Computed values

Formula	Symmetry	System	Theory	Remark	Result	experiment
VNb2HfO8	Cmmm, no. 65	-	PBEsol	-	distance from O to its farthest first-shell neighbor 2.069 Å	-
SrKCO3F	P-6m2, no. 187	+1.5% uniaxial strain along [0001]	GW (G0W0 from PBE)	-	calculated VBM–CBM gap 6.75 eV	unstrained SrKCO3F (P-6m2): optical gap 6.36 eV (single crystal, UV transmission cut-off wavelength)
Ga2PAs	R3m	on the lattice of In2PAs	PBEsol	-	wavenumber of the lowest-lying optical phonon at the Brillouin zone centre (negative if imaginary) 74.87 cm^-1	-
3R-MoSSe	-	-	MACE-MPA-0 (machine-learned potential)	doubtful: it includes the strain energy of another functional's geometry	formation energy -0.74 eV atom⁻¹	-
L10 CuAu	P4/mmm, no. 123	-1% biaxial strain in the (001) plane	PBEsol	-	lattice parameter a 2.772 Å; c 3.737 Å; ρ 15.06 g/cm3; nearest-neighbor distance averaged over all atoms 2.708 Å; shortest center-to-vertex distance in the Au coordination polyhedron 2.708 Å; distance from Au to its farthest first-shell neighbor 2.772 Å	unstrained CuAu (tetra-auricupride, P4/mmm): density 15.03 g/cm³; unstrained CuAu (P4/mmm): a = 2.8, c = 3.67 Å (X-ray diffraction)
SnSi4Ge5	I-4	-0.5% uniaxial strain along [001]	GLLB-SC	-	calculated VBM–CBM gap 0.90 eV	-
K3CO3F	R-3c, no. 167	+2% biaxial strain in the (10-10) plane	PBE	-	c 16.75 Å; ρ 2.344 g/cm3; nearest-neighbor distance averaged over all atoms 1.974 Å; shortest center-to-vertex distance in the C coordination polyhedron 1.304 Å; distance from C to its farthest first-shell neighbor 1.305 Å; out-of-plane strain normal to (10-10) -1.647 %	unstrained K3CO3F (R-3c): a = 7.418, c = 16.392 Å (diffraction)
zinc monoxide	-	-	LDA	-	Hill-averaged shear modulus GH 42.42 GPa; Young's modulus E in the Hill approximation 117.0 GPa; C11 222.0 GPa; C12 138.8 GPa; C13 124.2 GPa	shear modulus 45.6 GPa (polycrystal, 298 K, density 5700 kg/m3, read from graph), Young's modulus 124 GPa (wurtzite, Voigt average from measured single-crystal stiffnesses), C11 209.7 GPa (zincite, single crystal, 298 K), C12 118 GPa (wurtzite, single crystal), C13 106.1 GPa (wurtzite, 298 K)